Computed values

GeTeSe (P21/m, No. 11), (101) surface
functional: r²SCAN+rVV10
surface energy: 0.32 J/m²

L12 MgAg3, (221) surface
functional: r2SCAN
surface energy: 1.03 J/m²

NiAu2GeO4 (P2/c, No. 13), temperature: 300
functional: Boltzmann equation in r²SCAN+U
remark: without scattering by spins
mean lattice thermal conductivity in r2SCAN+U at 300 K: 15.19 W/(m K)
lattice thermal conductivity in its worst direction at 300 K by the Boltzmann equation in r2SCAN+U: 11.84 W/(m K)
ratio of the best direction's lattice thermal conductivity to the worst's at 300 K by the Boltzmann equation in r2SCAN+U: 1.72

MnH6C2P2O6 (P-1, No. 2)
functional: r2SCAN
volume: 9.6 Å³ per atom
expt.: volume = 9.61 Å³/atom (298 K, diffraction)

Li2SiS3 (Cmc21)
functional: r²SCAN, static, by perturbation theory
largest static d for like polarisations: 4.44 pm/V
powder-averaged static d: 3.11 pm/V

Ca2LaAgF8 (P4/mmm, No. 123), (212) surface
functional: r2SCAN
surface energy: 0.60 J/m²

Li2AgGa2 (R-3m, No. 166), (10-11) surface
functional: r2SCAN
work function: 3.34 eV

TiNb2C2 (R-3m, No. 166)
functional: r2SCAN
density: 6.83 g/cm³
energy above competing phases: -14 meV/atom
cohesive energy: 7.32 eV/atom
states at Fermi level: 0.23 per eV per atom

MgBe2 (P6/mmm, No. 191)
functional: r2SCAN
volume: 12.6 Å³ per atom

SrAl2S4 (Cccm)
functional: r2SCAN
volume: 23.7 Å³ per atom

Ca2Ge2As3P (C2), (111) surface
functional: r2SCAN
remark: perhaps lowered by a distortion
surface energy: 0.58 J/m²

ThTi2O6 (C2/m, No. 12)
functional: r2SCAN
lattice thermal conductivity in its best direction at 300 K by the Boltzmann equation in r2SCAN: 5.28 W/(m K)

Sr2La2O5 (Cmce, No. 64)
functional: Meep, on r²SCAN+rVV10 with the gap of HSE06
efficiency of a flat lens's zone at 532 nm: 28 %

Cu3ZnV4O14 (P1, No. 1)
functional: r²SCAN+U
volume: 13.3 Å³ per atom

SnV6O12 (R-3, No. 148)
functional: r²SCAN, with independent particles
film's extinction coefficient k at 248 nm: 0.87
film's refractive index n at 248 nm: 2.92

NaCl-type SnAs
functional: the Boltzmann equation for a metal (r²SCAN, scaled by Ziman's formula, with PBEsol's spin-orbit correction)
phonon-limited resistivity at 77 K by Ziman's formula in r2SCAN, with any correction for spin-orbit coupling: 1.75 μΩ cm